First-principles data

crystal, space group, system, experimental value, theory, remark, result
NaMnO2, Pmmn, -, "NaMnO2 (C2/m): ordered moment = 2.92 μB (for Mn, neutron powder diffraction)", r²SCAN+U, -, maximum on-site magnetic moment 3.31 μ_B; volume magnetization μ0M 0.00 T; energy gain of the FM state over the most stable alternative spin configuration -75 meV per magnetic atom
rhombohedral K3Au3Sb2, R-3m, -, -, r2SCAN meta-GGA, -, magnetization M 0.00 μ_B/atom
cubic Mn3AlC, Pm-3m, -, -, DFT (PBEsol), -, bulk modulus B0 239 GPa
Ni4AlGe3, R3, -, -, r2SCAN meta-GGA, -, formation energy per atom -0.25 eV per atom
hexagonal antiperovskite Ba3BiN, -, (10-11)-oriented surface, -, r²SCAN+rVV10, may be polar, E_surf 0.64 J/m^2
Pb5ZrTi4O15, Cmm2, -, -, DD-RSH-CAM with spin-orbit coupling, -, calculated energy gap 3.72 eV
orthorhombic ZnBe2S3, Fdd2, (100)-oriented surface, -, r2SCAN meta-GGA, -, ionization potential 6.62 eV
cubic ScTaOs2, Fm-3m, (111)-oriented surface, -, r2SCAN meta-GGA, -, E_surf 3.15 J/m^2